Formula	Space group	System	Method	Remark	Result	measured
Al4Au4ZrBa	#99	-	MACE-MPA-0 (machine-learned potential)	-	G_Hill 23.22 GPa; Young's modulus (Voigt–Reuss–Hill average) 63.49 GPa; stiffness matrix element C11 117.0 GPa; stiffness matrix element C12 52.95 GPa; stiffness matrix element C13 71.90 GPa; stiffness matrix element C33 89.01 GPa	-
MoNbN2	#187	-	PET-OMAD-S (machine-learned potential)	-	G_Hill 159.3 GPa; Young's modulus (Voigt–Reuss–Hill average) 409.1 GPa; stiffness matrix element C11 500.9 GPa; stiffness matrix element C12 193.5 GPa; stiffness matrix element C13 212.6 GPa; stiffness matrix element C33 614.1 GPa	-
Y2Ba3S6	#139	-	PET-MAD-S 1.6+D3(BJ) (machine-learned potential)	doubtful: the cell is unstable against strain in DFT	G_Hill 19.43 GPa; Young's modulus (Voigt–Reuss–Hill average) 51.33 GPa; stiffness matrix element C11 80.82 GPa; stiffness matrix element C12 41.85 GPa; stiffness matrix element C13 25.96 GPa; stiffness matrix element C33 81.99 GPa	-
SnHgCu2Se4	#82	-	PBEsol+D3(BJ)	-	G_Hill 16.69 GPa; Young's modulus (Voigt–Reuss–Hill average) 46.06 GPa; stiffness matrix element C11 76.00 GPa; stiffness matrix element C12 58.77 GPa; stiffness matrix element C13 56.95 GPa; stiffness matrix element C33 77.72 GPa	-
NbTaCN	#174	-	PET-OMat-S (machine-learned potential)	-	G_Hill 152.8 GPa; Young's modulus (Voigt–Reuss–Hill average) 386.7 GPa; stiffness matrix element C11 453.9 GPa; stiffness matrix element C12 201.0 GPa; stiffness matrix element C13 142.4 GPa; stiffness matrix element C33 598.9 GPa	-
wurtzite AlN	P63mc	-	r²SCAN	-	G_Hill 133.8 GPa; Young's modulus (Voigt–Reuss–Hill average) 331.7 GPa; energy relative to the rock-salt phase -165.5 meV per atom; ν_VRH 0.239; HV (empirical estimate) 20.21 GPa	shear modulus = 137 GPa (ceramic, 298 K, hot-pressed), Young's modulus = 320 GPa (295 K, ultrasonic pulse-echo overlap), Poisson's ratio = 0.25 (ceramic, 298 K), Knoop hardness = 11.8 GPa (ceramic)
In8Te2Se3S3	#156	-	PET-MAD-S 1.6+D3(BJ) (machine-learned potential)	-	G_Hill 14.94 GPa; Young's modulus (Voigt–Reuss–Hill average) 38.17 GPa; stiffness matrix element C11 65.98 GPa; stiffness matrix element C12 22.46 GPa; stiffness matrix element C13 13.19 GPa; stiffness matrix element C33 39.14 GPa	-
Zn4MgS5	#160	-	SevenNet-0 (machine-learned potential)	-	G_Hill 28.24 GPa; Young's modulus (Voigt–Reuss–Hill average) 74.25 GPa; stiffness matrix element C11 108.2 GPa; stiffness matrix element C12 51.24 GPa; stiffness matrix element C13 41.41 GPa; stiffness matrix element C33 116.4 GPa	-
ZrSnO3	#221	-	GGA-PBEsol	-	G_Hill 77.33 GPa; Young's modulus (Voigt–Reuss–Hill average) 201.6 GPa; stiffness matrix element C11 328.7 GPa; stiffness matrix element C12 92.02 GPa; stiffness matrix element C44 57.77 GPa	-
Ni10Zn3Si3	Amm2	-	MACE-MPA-0 (machine-learned potential)	-	G_Hill 63.12 GPa; Young's modulus (Voigt–Reuss–Hill average) 168.1 GPa	-
Co2CuAl2	R-3m	-	EAM (force field)	-	G_Hill 36.95 GPa; Young's modulus (Voigt–Reuss–Hill average) 97.42 GPa; stiffness matrix element C11 139.4 GPa; stiffness matrix element C12 62.36 GPa; stiffness matrix element C13 57.83 GPa; stiffness matrix element C33 170.9 GPa	-
Zn5S4Se	R3m	-	Stillinger-Weber (force field)	-	G_Hill 27.09 GPa; Young's modulus (Voigt–Reuss–Hill average) 73.29 GPa; stiffness matrix element C11 118.4 GPa; stiffness matrix element C12 63.25 GPa; stiffness matrix element C13 63.37 GPa; stiffness matrix element C33 129.9 GPa	-
TiTaGeSi3	#5	-	PET-MAD-S 1.6 (machine-learned potential)	-	G_Hill 117.3 GPa; Young's modulus (Voigt–Reuss–Hill average) 278.1 GPa	-
Ti3WSi4	#25	-	PET-OMAD-S (machine-learned potential)	-	G_Hill 73.89 GPa; Young's modulus (Voigt–Reuss–Hill average) 191.8 GPa	-
Al4P3N	P-43m	-	LDA	-	G_Hill 57.54 GPa; Young's modulus (Voigt–Reuss–Hill average) 146.5 GPa; stiffness matrix element C11 160.6 GPa; stiffness matrix element C12 81.39 GPa; stiffness matrix element C44 73.88 GPa	-
MgCdZn2S4	P3m1	-	PET-OMAD-S (machine-learned potential)	-	G_Hill 23.17 GPa; Young's modulus (Voigt–Reuss–Hill average) 62.15 GPa; stiffness matrix element C11 96.06 GPa; stiffness matrix element C12 51.14 GPa; stiffness matrix element C13 44.33 GPa; stiffness matrix element C33 116.0 GPa	-
Cd4Ni3	#12	-	PET-OMat-S (machine-learned potential)	-	G_Hill 22.02 GPa; Young's modulus (Voigt–Reuss–Hill average) 60.16 GPa	-
In2Ga3As3Bi2	#160	-	PET-OMat-S (machine-learned potential)	-	G_Hill 11.03 GPa; Young's modulus (Voigt–Reuss–Hill average) 30.23 GPa; stiffness matrix element C11 48.49 GPa; stiffness matrix element C12 24.98 GPa; stiffness matrix element C13 37.34 GPa; stiffness matrix element C33 73.53 GPa	-
InAgTe2	#160	-	MACE-MPA-0 (machine-learned potential)	-	G_Hill 7.20 GPa; Young's modulus (Voigt–Reuss–Hill average) 20.18 GPa; stiffness matrix element C11 49.59 GPa; stiffness matrix element C12 31.10 GPa; stiffness matrix element C13 23.27 GPa; stiffness matrix element C33 54.37 GPa	-
FeBi2ScO6	#146	-	PET-OMat-S (machine-learned potential)	-	G_Hill 48.44 GPa; Young's modulus (Voigt–Reuss–Hill average) 125.7 GPa; stiffness matrix element C11 205.9 GPa; stiffness matrix element C12 105.1 GPa; stiffness matrix element C13 50.61 GPa; stiffness matrix element C33 141.1 GPa	-
ZnCdO2	#26	-	GGA-PBEsol	doubtful	G_Hill 25.02 GPa; Young's modulus (Voigt–Reuss–Hill average) 70.26 GPa; ν_VRH 0.404; isotropic aggregate VP 4.984 km/s; transverse sound velocity vt of the polycrystalline aggregate 1.998 km/s; θD^el 280.2 K	-
CdHgZn2S4	P3m1	P3m1 order with 30% unlike pairs	SevenNet-l3i5 (machine-learned potential)	-	G_Hill 18.70 GPa; Young's modulus (Voigt–Reuss–Hill average) 50.69 GPa; stiffness matrix element C11 80.93 GPa; stiffness matrix element C12 47.14 GPa; stiffness matrix element C13 41.19 GPa; stiffness matrix element C33 108.8 GPa	-
zinc blende SiGe	-	-	optB88-vdW	-	G_Hill 55.84 GPa; Young's modulus (Voigt–Reuss–Hill average) 132.7 GPa; total energy with respect to the P3m1 structure 0.34 meV per atom	-
Ni6PtCo3Fe2	#6	-	EAM (force field)	-	G_Hill 65.76 GPa; Young's modulus (Voigt–Reuss–Hill average) 175.6 GPa; ν_VRH 0.335; isotropic aggregate VP 5.063 km/s; transverse sound velocity vt of the polycrystalline aggregate 2.522 km/s; θD^el 376.7 K	-
CuRuTi2	#123	-	MACE-MPA-0 (machine-learned potential)	-	G_Hill 55.39 GPa; Young's modulus (Voigt–Reuss–Hill average) 147.2 GPa; stiffness matrix element C11 226.3 GPa; stiffness matrix element C12 125.2 GPa; stiffness matrix element C13 114.5 GPa; stiffness matrix element C33 160.1 GPa	-
PdPtFe2	#123	-	EAM (force field)	-	G_Hill 58.46 GPa; Young's modulus (Voigt–Reuss–Hill average) 159.1 GPa; stiffness matrix element C11 293.2 GPa; stiffness matrix element C12 117.5 GPa; stiffness matrix element C13 169.8 GPa; stiffness matrix element C33 212.5 GPa	-
Ni2Ba2OS2F2	#139	-	PET-OMat-S (machine-learned potential)	-	G_Hill 38.36 GPa; Young's modulus (Voigt–Reuss–Hill average) 97.28 GPa; stiffness matrix element C11 134.4 GPa; stiffness matrix element C12 58.75 GPa; stiffness matrix element C13 42.35 GPa; stiffness matrix element C33 90.80 GPa	-
B3 MgO	-	-	SevenNet-0 (machine-learned potential)	-	G_Hill 45.46 GPa; Young's modulus (Voigt–Reuss–Hill average) 120.0 GPa; total energy per atom referenced to the wurtzite (B4) structure 16.74 meV per atom; ν_VRH 0.320; isotropic aggregate VP 7.943 km/s; transverse sound velocity vt of the polycrystalline aggregate 4.090 km/s	MgO (cubic, Fm-3m): Young's modulus = 320 GPa; MgO (periclase, Fm-3m): shear modulus = 130.8 GPa (single crystal, 298 K, Hill average from single-crystal moduli), transverse speed of sound = 6.05 km/s (298 K, isotropic aggregate (VRH)); MgO (phase not stated): Poisson's ratio = 0.18 (zero pressure); MgO (rock salt, Fm-3m): longitudinal speed of sound = 9.708 km/s (298 K, Hill average of single-crystal elastic constants, ultrasonic pulse)
InAlPBi	#25	-	revPBE+D3(BJ)	doubtful	G_Hill 14.58 GPa; Young's modulus (Voigt–Reuss–Hill average) 40.18 GPa; ν_VRH 0.378; isotropic aggregate VP 3.615 km/s; transverse sound velocity vt of the polycrystalline aggregate 1.602 km/s; θD^el 177.5 K	-
AlFeBi2O6	#12	-	PET-OMat-S (machine-learned potential)	-	G_Hill 65.08 GPa; Young's modulus (Voigt–Reuss–Hill average) 165.1 GPa; ν_VRH 0.268; isotropic aggregate VP 4.998 km/s; transverse sound velocity vt of the polycrystalline aggregate 2.812 km/s; θD^el 406.4 K	-
GaN	#187	-	rev-vdW-DF2	-	G_Hill 44.88 GPa; Young's modulus (Voigt–Reuss–Hill average) 115.1 GPa; stiffness matrix element C11 400.6 GPa; stiffness matrix element C12 204.6 GPa; stiffness matrix element C13 19.27 GPa	GaN (P63mc): shear modulus = 123 GPa (isotropic average of measured elastic constants), Young's modulus = 320 GPa
MgTiO3	Pm-3m	-	PBE+U	-	G_Hill 86.39 GPa; Young's modulus (Voigt–Reuss–Hill average) 223.5 GPa; stiffness matrix element C11 328.3 GPa; stiffness matrix element C12 106.1 GPa; stiffness matrix element C44 72.94 GPa	-